DFT results

Calculations on N2H8AtCl (space group F-43m) with r²SCAN+D3(BJ) yield a static dielectric constant of 9.8.
Calculations on Rb2InBiI6 (space group R3) (pressure: 3 GPa) with PBEsol yield a volume of 38.2 Å³/atom.
With rVV10, we obtain for MnGeO3 (space group Pmma) (remark: not the ground state; without LO-TO splitting) a highest zone-center phonon of 625 cm-1.
With PBEsol, we obtain for trilithium arsenate (space group I-42m) a volume of 10.4 Å³/atom.
With PBEsol, we obtain for Cs2RbInF4 (space group P2/m) a shear modulus (Hill average) of 10.55 GPa, a Young's modulus (Hill average) of 28.28 GPa, a Poisson's ratio (Hill average) of 0.341, a longitudinal speed of sound in a polycrystal of 3.030 km/s and a transverse speed of sound in a polycrystal of 1.490 km/s.
With r2SCAN, we obtain for SrPd2Pt2Ag (space group Imm2) (remark: without LO-TO splitting) a highest zone-center phonon of 246 cm-1.
With PBEsol, we obtain for In2Ga5As7 (space group R3m) a shear modulus (Hill average) of 35.99 GPa, a Young's modulus (Hill average) of 90.83 GPa, an elastic constant C11 of 116.0 GPa, an elastic constant C12 of 39.07 GPa, an elastic constant C13 of 33.09 GPa and an elastic constant C33 of 130.0 GPa.
With HSE06, we obtain for ordered In0.25Al0.75N (space group P3m1) a calculated smallest direct gap of 2.583 eV.
Calculations on TiV3 (space group P4/mmm) with WC yield a volume of 13.8 Å³/atom.
Calculations on TaNbWCu3 (space group Pm) with PET-OMat-S (machine-learned potential) yield a lowest optical phonon at the zone centre (negative if imaginary) of 55.31 cm⁻¹.
Calculations on MgTi2Mo (space group P4/mmm) with PET-OMat-S (machine-learned potential) yield an elastic constant C44 of 35.73 GPa, a Poisson's ratio (Hill average) of 0.314, a longitudinal speed of sound in a polycrystal of 5.177 km/s, a transverse speed of sound in a polycrystal of 2.697 km/s and an elastic Debye temperature of 343.1 K.
Calculations on ordered CuIn0.5Ga0.5Te2 (space group I-42m) (+0.5% (001) biaxial strain) with r2SCAN yield an energy relative to the unstrained cell of 0.298 meV/atom and a mean in-plane stress, positive in tension of 0.330 GPa.
With PBEsol, we obtain for Fe5Ga (space group Cmmm) a magnetic moment of 1.78 μB/atom.
Calculations on As3PTe6 (space group Cm) with r²SCAN+D3(BJ) yield a mean distance from As to its 3 nearest neighbours of 2.763 Å and a mean distance from P to its 3 nearest neighbours of 2.600 Å.
Calculations on chalcopyrite magnesium silicon arsenide (-3% (001) biaxial strain) with B3PW91 yield a volume of 23.0 Å³/atom.
Calculations on LiZn2ScSe4 (space group I-42m) with HSE06 (remark: without LO-TO splitting) yield a highest zone-center phonon of 342 cm-1.
With HSE06, we obtain for MnFeNiGa (space group F-43m) (pressure: 5 GPa) (remark: doubtful: the run may have ended in a false, metastable or unconverged electronic or spin state) a largest spin moment on one atom of 3.891 μB.
With AM05, we obtain for BaMgGa3 (space group I-4m2) a volume of 23.1 Å³/atom.
With PET-OMat-S (machine-learned potential), we obtain for Sr2CaPbTe4 (space group P2/m) a volume of 36.2 Å³/atom.
Calculations on Sc2AlN3 (space group I4/mmm) (+2.25% [001] uniaxial strain) with PET-MAD-S 1.6 (machine-learned potential) yield a lowest optical phonon at the zone centre (negative if imaginary) of 122.9 cm⁻¹.
With r²SCAN-L, we obtain for B2 CoFe (-1.2% (110) biaxial strain) a volume of 11.2 Å³/atom. As measured, unstrained CoFe (Pm-3m) has a volume of 11.66 Å³/atom (diffraction).
Calculations on Rb4RuO4 (space group C2/m) with SCAN0 yield a magnetic moment of 0.22 μB/atom.
With PET-OMat-S (machine-learned potential), we obtain for Cs3Cu3As2 (space group R-3m) an elastic constant C44 of 6.32 GPa, a highest zone-centre vibration of the computed cell of 269.5 cm⁻¹, a Poisson's ratio (Hill average) of 0.384, a longitudinal speed of sound in a polycrystal of 2.284 km/s, a transverse speed of sound in a polycrystal of 0.992 km/s and an elastic Debye temperature of 105.9 K.
With r²SCAN+rVV10, we obtain for Ni2Pd7 (space group Fmmm) a volume of 13.9 Å³/atom.